First-principles data

r2SCAN predicts that an Al3ZnZr2(12-32) slab (space group R-3m) has a work function φ of 3.95 eV.

r2SCAN predicts that a WTaB(151) slab (space group Cmcm) has a work function φ of 4.00 eV.

r2SCAN+U gives Ba7Ca2Mn3V2O20 (space group R-3m) an average volume per atom of 14.9 Å^3/atom.

r2SCAN+rVV10 predicts that ordered GeTe0.875Se0.125 (space group R3m) has an incompressibility of 37 GPa.

r2SCAN gives a Sn2CuPt(02-21) slab (space group P-3m1) a work function φ of 4.42 eV.

r2SCAN gives CdAlBiTe (space group R3m) an electronic part of the relative permittivity at the r²SCAN level of 11.78.

r2SCAN+rVV10 gives Pr5AgSn3 (space group P63/mcm) a modulus of elasticity in shear of 34 GPa and an E-modulus of 86 GPa.

r2SCAN predicts that Ba7Sr8BiO32 (space group P1) has an incompressibility of 66 GPa.

RPBE gives the (221) surface of Mo2RhB2 (space group Pnnm) (slab: large) an adsorption energy of CO calculated with the RPBE functional of -1.62 eV.

r2SCAN gives Ni2Si3 (space group P63/mmc) a formation energy of -0.39 eV per atom.

r2SCAN gives ZnBa4O (space group C2/m) a magnetic moment of 0.00 Bohr magnetons per atom.

a Pourbaix diagram (r2SCAN, with tabulated energies of ions and oxides) predicts that Ti3Se4 (space group P63/m) (pH: 7) has a Pourbaix decomposition energy at pH 7 and 0 V of 0.83 eV per atom, a mole fraction of constituent elements other than O and H leached or evolved as gas at 0 V, pH 7 of 57 % and a PBR based on oxygen-containing solid products (pH 7, 0 V) of 0.6.

r2SCAN predicts that GaCu2GePS3 (space group Cm) has an electronic part of the relative permittivity at the r²SCAN level of 9.54.

r2SCAN predicts that a TiScB4(0001) slab (space group P6/mmm) has a work function φ of 3.25 eV.

r2SCAN predicts that Sb2Se2S (space group Pnma) has an electronic part of the relative permittivity at the r²SCAN level of 12.60.

r2SCAN gives the (001) surface of MgTaRh2 (space group P4/mmm) a work function φ of 3.25 eV.

r2SCAN gives a Ni2Mn(116) slab (space group I41/amd) a r2SCAN energy change on adsorption of CH4 without dissociation of -0.06 eV.

r2SCAN gives a FeV2Si(101) slab (space group Ama2) a specific surface energy of 2.45 J/m2.

r2SCAN predicts that a neutral Mg vacancy (V_Mg) in pyrite-type magnesium ditelluride (space group Pa-3) (in the magnesium-rich limit) has a formation energy E_f of 3.64 eV.

HSE06 gives AuCu15Sr8O16 (space group C2/m) (without spin polarization) a calculated bandgap of 3.14 eV.

r2SCAN gives Heusler CuAuZn2 (space group Fm-3m) a formation energy of -0.15 eV per atom.

r2SCAN gives AuCuZr (space group I4mm) a calculated density of 11.38 g cm⁻³, an energy relative to competing phases of 60 meV/atom, an energy of cohesion of 4.70 eV per atom and a DOS at EF of 0.32 per eV per atom.

HSE06 gives MoVLiO6 (space group P21/m) a formation energy of -2.16 eV per atom.

r2SCAN gives the (211) surface of CsMgF3 (space group Pm-3m) (remark: may be polar) a specific surface energy of 1.27 J/m2.

r2SCAN gives In3Pd2Y3 (space group P-62m) a formation energy of -0.82 eV per atom.

HSE06 predicts that La2Hf2O7 (space group P21) has a calculated bandgap of 5.96 eV. In experiments on La2Hf2O7 (amorphous), the optical gap is 5.45 eV (film, indirect, annealed at 900 C, transmittance Tauc plot).

r2SCAN gives a Be4TeO7(110) slab (space group F-43m) an E_vac − E_VBM of 7.93 eV.

r2SCAN+rVV10 predicts that MgFeC2O6 (space group R-3) has a calculated bandgap of 1.19 eV.

r2SCAN predicts that ZrCoGe (space group Pnma) has a modulus of elasticity in shear of 84 GPa and an E-modulus of 211 GPa.

r2SCAN gives ordered ZnSe0.25S0.75 (space group P-43m) a modulus of elasticity in shear of 34 GPa and an E-modulus of 89 GPa.

HSE06 predicts that V12TiCa3O32 (space group C2/m) (remark: the magnetic order is undecided) has a maximum local magnetic moment of 1.45 μ_B, a μ_0M_s of 0.11 T and a FM stabilisation energy against the most favourable competing order of 1 meV per magnetic atom.

r2SCANh gives Ga8Ag7TlO16 (space group P1) a calculated Eg^SOC of 2.02 eV, a calculated density of 6.66 g cm⁻³ and an energy relative to competing phases of 70 meV/atom.